Calculated properties

We ran PET-OMat-S (machine-learned potential) on tetragonal C1 Hf1 N3 Zr3 (space group P4/mmm) and found that its incompressibility is 238 GPa.

In the lab, Sb1 U1 (Fm-3m) shows an ordered moment of 2.85 μB (for U). We ran HSE06 on cubic Sb1 U1 (space group Fm-3m) and found that its electronic density of states near the Fermi level (within about 0.2 eV) is 0.193 states/eV per atom, its DOS spin polarization near E_F is 59.62 % and its maximum site-projected spin moment is 2.768 μB.

When cubic Ag1 Ni4 Sn1 (space group F-43m) is calculated with SevenNet-l3i5 (machine-learned potential), the Voigt–Reuss–Hill shear modulus is 43.28 GPa, the Hill-averaged Young's modulus is 119.6 GPa, the elastic tensor component C11 is 212.9 GPa, the elastic tensor component C12 is 145.1 GPa, the elastic tensor component C44 is 50.95 GPa and the isotropic Poisson ratio (VRH) is 0.381.

We ran rev-vdW-DF2 on rhombohedral S3 Sb4 (space group R-3m) ((0001) biaxial strain, ε = -0.5%) and found that its electronic density of states near the Fermi level (within about 0.4 eV) is 0.132 states/eV per atom, its E_strained − E_unstrained is 0.362 meV per atom and its mean in-plane normal stress in the tension-positive convention is -0.447 GPa.

In experiments on unstrained Li3 N1 (P6/mmm), the static permittivity is 6 (along c, infrared reflectivity). When hexagonal Li3 N1 (space group P6/mmm) ((0001) biaxial strain, ε = -2%) is calculated with r2SCAN+D4, the ε(0) is 9.4.

When orthorhombic Ag3 Al10 Cu2 Pt1 (space group Amm2) is calculated with PET-MAD-S 1.6 (machine-learned potential), the average volume per atom is 15.2 Å^3/atom.

We ran PBEsol on tetragonal Au3 Ba2 O6 Y1 (space group P4/mmm) (at the lattice parameters of YBa2Cu3O6) (remark: doubtful) and found that its electronic density of states near the Fermi level (within about 0.4 eV) is 0.171 states/eV per atom.

We ran HSE06 on rhombohedral Mg1 Sb2 Sn2 (space group R-3m) and found that its ΔH_f is -0.11 eV per atom.

When monoclinic C8H7SbO2 (space group P21) is calculated with r²SCAN (remark: doubtful: it includes the strain energy of another functional's geometry), the ΔH_f is -0.10 eV per atom.

We ran PET-OMat-S (machine-learned potential) on TiZr2CrN4 (space group R3m) and found that its incompressibility is 230 GPa.

We ran PBEsol on Ta2GaC MAX phase (space group P63/mmc) (+2.25% [1-100] uniaxial strain, lateral dimensions fixed) and found that its theoretical VBM–CBM gap is 0.00 eV.

We ran mBEEF on SnPbGe2 (space group Pmc21) and found that its theoretical VBM–CBM gap is 0.00 eV.

When tetragonal ordered Mg0.4Hg0.6Te (space group I-4m2) ((001) biaxial strain, ε = +1.6%) is calculated with HSE06, the unit-cell parameter a is 4.701 Å, the unit-cell edge length c is 31.71 Å, the density is 6.107 g/cc, the average nearest-neighbor distance is 2.825 Å, the shortest Te–neighbor distance in the first coordination shell is 2.807 Å and the distance from Te to its farthest first-shell neighbor is 2.857 Å.

When KInO2 (space group R-3m) is calculated with HSE06, the theoretical VBM–CBM gap is 2.05 eV.

We ran PBEsol on tetragonal Ag4 Cu4 Ni1 (space group I4/mmm) and found that its incompressibility is 147 GPa.

When monoclinic ordered Hf0.25Ti0.75S2 (space group C2/m) is calculated with r²SCAN, the density is 4.040 g/cc, the average nearest-neighbor distance is 2.396 Å, the unit-cell parameter a is 11.11 Å, the lattice parameter b is 6.988 Å, the unit-cell edge length c is 6.124 Å and the β (conventional cell) is 90.06 deg.

We ran SevenNet-0+D3(BJ) (machine-learned potential) on rhombohedral I2 Sr2 Te1 (space group R-3m) and found that its Voigt–Reuss–Hill shear modulus is 8.51 GPa, its Hill-averaged Young's modulus is 22.09 GPa, its elastic tensor component C11 is 37.50 GPa, its elastic tensor component C12 is 13.28 GPa, its elastic tensor component C13 is 11.53 GPa and its elastic tensor component C33 is 22.21 GPa.

We ran mTASK on HfTeSe4 (space group C2/m) (remark: doubtful) and found that its m_e* is 0.20 mₑ.

When monoclinic Cu2 Mg1 S1 Se3 Si1 (space group Cm) (ordering with Cm symmetry, 67% of pairs unlike) is calculated with SevenNet-l3i5 (machine-learned potential), the average volume per atom is 21.6 Å^3/atom.

When triclinic C20H10N4S2 (space group P-1) is calculated with B3LYP, the theoretical VBM–CBM gap is 1.57 eV.

Experiment gives ScFeO3 (R3c) an ordered moment of 3.71 μB (for Fe, 5 K, neutron powder diffraction). We ran SOGGA on ScFeO3 (space group R-3c) and found that its electronic density of states near the Fermi level (within about 0.2 eV) is 0.528 states/eV per atom, its DOS spin polarization near E_F is -98.11 % and its maximum site-projected spin moment is 0.875 μB.

We ran r2SCAN+rVV10 on monoclinic Sn1 Ta1 Te6 Zr1 (space group Cm) and found that its incompressibility is 29 GPa.

We ran PBEsol on ScZn2SbO6 (space group R3) and found that its unit-cell parameter a is 5.236 Å, its unit-cell edge length c is 14.04 Å, its density is 5.880 g/cc and its average nearest-neighbor distance is 1.997 Å.

We ran PET-OMat-S+D3(BJ) (machine-learned potential) on AgF2H (space group R-3m) (+2% biaxial strain in the (0001) plane, other dimensions held) and found that its E_strained − E_unstrained is 2.641 meV per atom and its mean in-plane normal stress in the tension-positive convention is 1.376 GPa.

Experiment gives Mg1 O3 Si1 (enstatite, Pbca) a band gap of 8.8 eV (300 K, normal-incidence specular reflectance). When monoclinic Mg1 O3 Si1 (space group P21/c) is calculated with r2SCAN+D3(BJ), the theoretical minimum direct band gap is 5.731 eV.

We ran mBJ on orthorhombic C2 N2 Te3 (space group Pnma) and found that its m_e* is 0.75 mₑ.

We ran PBEsol on tetragonal ordered CaAl0.5Ga0.5N (space group P4mm) and found that its average volume per atom is 15.6 Å^3/atom.

When orthorhombic Ce2 Fe3 Ge9 La1 (space group Fmm2) ((001) biaxial strain, ε = +1%) is calculated with r²SCAN, the distance from Ge to its farthest first-shell neighbor is 2.347 Å and the (001) out-of-plane strain is -0.788 %.

We ran PBEsol on monoclinic Nb2 Pt7 (space group C2/m) (remark: doubtful: it relaxed to a cell whose proportions differ from the given one's by over 8%) and found that its ΔH_f is -0.34 eV per atom.

When monoclinic Ba1 Mn1 O8 Sb2 (space group C2/m) is calculated with PBEsol, the magnetic moment is 0.25 μB per atom.

We ran HSE06 on FePd2Rh (space group I-4m2) and found that its electronic density of states near the Fermi level (within about 0.2 eV) is 0.550 states/eV per atom, its DOS spin polarization near E_F is -57.65 % and its maximum site-projected spin moment is 3.611 μB.

We ran LDA on cubic La1 Mn2 (space group Fd-3m) (remark: not the ground state) and found that its electronic density of states near the Fermi level (within about 0.2 eV) is 1.393 states/eV per atom, its DOS spin polarization near E_F is 10.21 % and its maximum site-projected spin moment is 1.442 μB.